First-principles data

Task: estimate the HSE result for cobalt(II) sulfide (CoS) [F-43m].
Answer: cell volume per atom 14.7 Å^3/atom
Experimentally, CoS (P63/mmc) has a volume of 12.66 Å³/atom (diffraction).

Task: estimate the r2SCAN+rVV10 result for ReSn2S2Se4 [P3m1].
Answer: elastic modulus C33 31.65 GPa, elastic modulus C44 9.34 GPa and Poisson's ratio (Voigt–Reuss–Hill average) 0.241